Calculated properties

hexagonal W₂Fe₃P (space group P6₃/mmc) by DFT (PBEsol) → E_f -0.3 eV per atom
monoclinic C₂H₆Zn (space group P2₁/c), under 2 GPa by HSE06+D3 → average volume per atom 8 Å3/atom; vs experiment: C2H6Zn (P21/c) at ambient pressure: volume 10.61 Å³/atom (150 K, diffraction)